DFT results

K2CaH2Cl2 in P4/mmm, on the lattice of K2CaH2Br2; WC; calculated VBM–CBM gap: 3.37 eV
Cr3BSb in Cmcm, #63; PBE; formation energy per atom: 0.15 eV per atom
spinel Ge3N4; optB88-vdW; VRH shear modulus G: 153.4 GPa; VRH Young's modulus: 364.6 GPa; stiffness matrix element C11: 323.3 GPa; stiffness matrix element C12: 131.1 GPa; stiffness matrix element C44: 209.8 GPa; vs observed: shear modulus = 141 GPa (γ, spinel, nanoindentation)
Ba3Zr3In2N2 in P-4m2, #115; PET-MAD-S 1.6 (machine-learned potential); wavenumber of the lowest-lying optical phonon at the Brillouin zone centre (negative if imaginary): -318.6 cm⁻¹
Mn2RuPtAs2 in Pmn21, #31; r2SCAN (remark: doubtful: it includes the strain energy of another functional's geometry); formation energy per atom: -0.33 eV per atom
NiTa2O6 in P-1, #2, under biaxial strain of -1% in the (001) plane; PBEsol (remark: doubtful); hole conductivity effective mass (directional harmonic mean): 4.348 m_e
Pb2CdS3 in P-3m1, #164; MACE-MPA-0 (machine-learned potential); VRH shear modulus G: 20.00 GPa; VRH Young's modulus: 53.65 GPa; stiffness matrix element C11: 76.68 GPa; stiffness matrix element C12: 45.95 GPa; stiffness matrix element C13: 44.49 GPa; stiffness matrix element C33: 83.90 GPa
Ru2GeSi in P4/mmm, +1% biaxial strain in the (110) plane; PBE (remark: doubtful); average v_F: 7.608 10⁵ m/s
HfTi3AlN3 in P-6m2, #187, under uniaxial strain of +2% in the [11-20] direction; PBEsol; cell length a: 3.037 Å; lattice parameter c: 23.41 Å; calculated density: 6.867 g/cc; mean nearest-neighbor separation: 2.192 Å; shortest bond length from Hf to its first coordination sphere: 2.186 Å; d_max from Hf to its first coordination shell: 2.221 Å
Sc2SeTe2, ultrathin sheet; LDA (remark: without LO-TO splitting); highest Γ-point phonon frequency: 258 cm⁻¹
ordered GeSe0.5Te0.5 in R-3m, #166; PET-OMAD-S (machine-learned potential); wavenumber of the lowest-lying optical phonon at the Brillouin zone centre (negative if imaginary): -74.74 cm⁻¹
Al3CuS3Te2 in P-62m, #189; PBEsol; formation energy per atom: -0.36 eV per atom
ordered Ga0.5Al0.5Sb in R3m, #160, P = 0.5 GPa; HSE06@PBE; calculated smallest direct gap: 0.726 eV
IrCu7 in P4/mmm, #123; PBEsol; cell length a: 3.630 Å; lattice parameter c: 7.191 Å; calculated density: 11.17 g/cc; mean nearest-neighbor separation: 2.533 Å; shortest bond length from Ir to its first coordination sphere: 2.567 Å; d_max from Ir to its first coordination shell: 2.587 Å
MgCdGe2P4 in I-4, #82, under biaxial strain of -1.2% in the (001) plane; revTPSS; electron band mass: 0.36 m_e
zinc-blende ZnTe; PBEsol; VRH shear modulus G: 24.46 GPa; VRH Young's modulus: 63.22 GPa; stiffness matrix element C11: 71.98 GPa; stiffness matrix element C12: 40.24 GPa; stiffness matrix element C44: 32.68 GPa; vs observed: shear modulus = 23.5 GPa, Young's modulus = 64 GPa (zincblende, isotropic polycrystal average), C11 = 71.3 GPa (cubic), C12 = 40.7 GPa (cubic), C44 = 31.15 GPa (cubic, single crystal, 298 K, constant E)
Ga4AlP5 in R3m; GFN1-xTB (tight binding) (remark: without LO-TO splitting); highest Γ-point phonon frequency: 390 cm⁻¹
Pb2BiTaO6 in P4/mmm, #123; r²SCAN+rVV10; calculated VBM–CBM gap: 0.00 eV
Cs3Cl2I in P-6m2, #187; MACE-MPA-0 (machine-learned potential); mean atomic volume: 48.3 A^3/atom
ordered In0.5Al0.5N in P3m1, #156, fixed InGaN2 cell; SevenNet-0 (machine-learned potential) (remark: without LO-TO splitting); highest Γ-point phonon frequency: 718 cm⁻¹
alpha-Sn in Fd-3m, #227; PBE; mean atomic volume: 36.5 A^3/atom; vs observed: volume = 34.19 Å³/atom (diffraction)
alpha-SnSe, under biaxial strain of -1.2% in the (100) plane; rev-vdW-DF2; cell length a: 11.78 Å; cell parameter along the b axis: 4.158 Å; lattice parameter c: 4.386 Å; calculated density: 6.115 g/cc; mean nearest-neighbor separation: 2.780 Å; shortest bond length from Sn to its first coordination sphere: 2.780 Å; vs observed: SnSe (low-temperature orthorhombic, Pnma): a = 11.53 Å (Pnma setting, powder XRD, on the paper's own axes); unstrained SnSe (orthorhombic distorted rock salt, Pnma): density = 6.18 g/cm³ (300 K)
CuBiSeCl2 in Cmcm, #63, under biaxial strain of +0.8% in the (001) plane; rev-vdW-DF2; total energy per atom referenced to zero strain: 0.150 meV atom⁻¹
gamma-CuBr in F-43m, #216, uniaxial [111] strain of +2%, laterally clamped; PBEsol; total energy per atom referenced to zero strain: 1.125 meV atom⁻¹
ScInAl2O6 in R3, #146; PBE; calculated density: 4.856 g/cc; mean nearest-neighbor separation: 1.944 Å; cell length a: 5.105 Å; lattice parameter c: 14.08 Å; average In-site bond length (6 nearest neighbors): 2.223 Å
Ge2SSe in Pm; r²SCAN+rVV10; shortest bond length from S to its first coordination sphere: 2.423 Å; d_max from S to its first coordination shell: 2.454 Å
ordered Cd0.5Zn0.5S in P-6m2, #187; rVV10; cell length a: 4.064 Å; lattice parameter c: 14.25 Å; calculated density: 3.944 g/cc; mean nearest-neighbor separation: 2.401 Å
TiAl in R-3m, #166; EAM (force field); mean atomic volume: 17.5 A^3/atom
TaW3S8 in Cm, #8, under biaxial strain of +1% in the (100) plane; LDA; mean atomic volume: 17.2 A^3/atom
AgZn in Pm-3m, #221, fixed CuZn cell; LDA; calculated VBM–CBM gap: 0.00 eV; vs observed: unstrained AgZn (phase not stated): band gap = 0 eV (metallic, no gap)
CdZnMnO4 in P4122, #91; PBE+U; formation energy per atom: -1.70 eV per atom
Cu2WS4, sheet; r2SCAN; electron affinity (EA): 4.10 eV